1. NaY2Al7C7 (P-3m1), (0001) surface: DFT (r2SCAN) surface energy 0.77 J/m²
2. DyY3S6 (P21/m): hybrid DFT (HSE06) (remark: 4f levels left out) computed band gap 1.53 eV
3. SbF3 (Ama2): optB86b-vdW formation energy -2.40 eV per atom [measured: formation enthalpy -216.6 kcal/mol (298 K)]
4. Ti3TaVO11 (P21/m), (001) slab: HSE06, as a correction to r2SCAN+rVV10 ionisation energy by HSE06 9.78 eV, electron affinity by HSE06 at the most stable face 7.63 eV
5. SrHf2O5 (Amm2), (010) slab: DFT (r2SCAN) surface energy 0.96 J/m²
6. Pt4ZnGa4Si3 (P-43m): DFT (r2SCAN) volume 16.7 Å³ per atom
7. NdGaO3 (Pnma), ion: O, by: vacancy, directions: 1: a search for hops corrected in HSE06 (with a learned potential, which alone relaxed some or all structures) (remark: here with no correction for the supercell's size) migration barrier for O by vacancies along the easiest path, by HSE06 0.37 eV
8. BaLu2S4 (Pnma), (101) slab: r2SCAN+rVV10 surface energy 0.95 J/m²
9. Li2TiGeO5 (P4/nmm): DFT (r2SCAN) shear modulus 57 GPa, Young's modulus 144 GPa
10. Na2RhN (Immm), elements: metals: DFT (r2SCAN) energy of the cheapest swap of two unlike atoms 2.39 eV
11. ordered Ga0.5Al1.5O3 (R3): hybrid DFT (HSE06) computed least direct gap 6.96 eV, computed band gap with spin-orbit coupling 6.88 eV, density 4.68 g/cm³, energy above competing phases 13 meV/atom [measured: Ga0.5Al1.5O3 (alloy, R-3c): band gap 7.88 eV (film, XPS energy-loss onset)]
12. SrTiO3 (R-3c): DFT (r2SCAN) net magnetic moment 0.00 μB per atom